First-principles data

PTeY₂ (R3̄m); r2SCAN meta-GGA; resistivity from phonons at 300 K (in the basal plane) 20.40 μΩ cm; resistivity from phonons at 300 K (along c) 52.04 μΩ cm; electron-phonon coupling constant λ 0.305; electrons' mean free path at 300 K 8.380 nm
AlNi₅ (Cmmm), -4.5% uniaxial deformation along [001]; HSE06 hybrid DFT (remark: doubtful); energy relative to the unstrained cell 8.703 meV/atom; uniaxial stress, positive in tension -2.791 GPa
C₄Hf₂TaV (Cmmm); PBEsol+DMFT; theoretical band gap 0.0 eV
Pd2AgZn (P4/mmm); HSE06 hybrid DFT; density of states within about 0.2 eV of the Fermi level 0.197 states/eV per atom; shear modulus (Hill average) 44.75 GPa; Young's modulus (Hill average) 120.4 GPa; elastic constant C11 178.7 GPa; elastic constant C12 90.62 GPa; elastic constant C13 120.5 GPa
Ag₂AlGaSe₄ (I4̄); DFT (PBEsol); mean electron effective mass 0.08 electron masses
Mg₃S₅Zn₂ (R3̄m); HSE06 hybrid DFT; volume 17 Å³ per atom
CuGaHg₂STe₃ (Cm); PET-OMat-S (machine-learned potential); formation energy -0.2 eV per atom
Ba₂Ga₃Sn (Pmm2); N12; density of states within about 0.2 eV of the Fermi level 0.530 states/eV per atom
TaTe₄ (P4/mcc), +0.8% uniaxial deformation along [001]; HSE06 hybrid DFT; theoretical band gap 0.0 eV [experiment: unstrained TaTe4 (P4/mcc): band gap = 0 eV (metallic, no gap)]
Cu₂S₃Si (Cmc2₁); r2SCAN-L; volume 18 Å³ per atom
Si₃Ti₂V (Amm2), at 4 gigapascals; HSE06 hybrid DFT; volume 13 Å³ per atom
AlCu₂InSe₃Te (P1); MACE-MPA-0+D3(BJ) (machine-learned potential); bulk modulus 61 GPa
MgO₄Se (I4̄); AFQMC; cohesive energy 4.080 eV/atom
NbO₆Pb₂Y (C2/m); DFT (PBEsol); lowest optical phonon at the zone centre (negative if imaginary) -50.27 cm⁻¹; mean electronic relative permittivity 6.640; long-wavelength refractive index (mean over directions) 2.577
Rb2HgGeSe4 (I-42m); DFT-LDA; formation energy -0.7 eV per atom
Ba₂OSc₂Si₂ (I4/mmm); DFT (PBEsol) (remark: without LO-TO splitting); highest zone-center phonon frequency 373 cm⁻¹
AgCs₂Se₄Ta (Fddd); DFT (PBEsol); longest distance from Ag to its first shell of neighbours 2.613 Å
LaPt₄Zn (P6̄m2); HSE06 hybrid DFT; density of states within about 0.2 eV of the Fermi level 0.462 states/eV per atom
CaMgPSbSr (Cmc2₁), in the SrCaMgAsSb lattice; DFT-LDA; theoretical smallest direct gap 1.055 eV
SnCdTe2 (P3m1); rVV10; volume 38 Å³ per atom
AuTi₃ (P4/mmm), biaxial ε∥ = -1%, (001) plane; r2SCAN meta-GGA; density of states within about 0.2 eV of the Fermi level 0.981 states/eV per atom; mean Fermi velocity 2.125 10⁵ m/s; energy relative to the unstrained cell 1.193 meV/atom; mean in-plane stress, positive in tension -1.021 GPa
La2Mn2O3Se2 (I4/mmm); HSE06 hybrid DFT; net magnetic moment 0.0 μB per atom
Ti5MoN6 (P-3m1); DFT (PBEsol); volume 9 Å³ per atom
Br₂Cl₄Rb₂Zr (I4/mmm); r2SCAN meta-GGA (remark: without LO-TO splitting); highest zone-center phonon frequency 310 cm⁻¹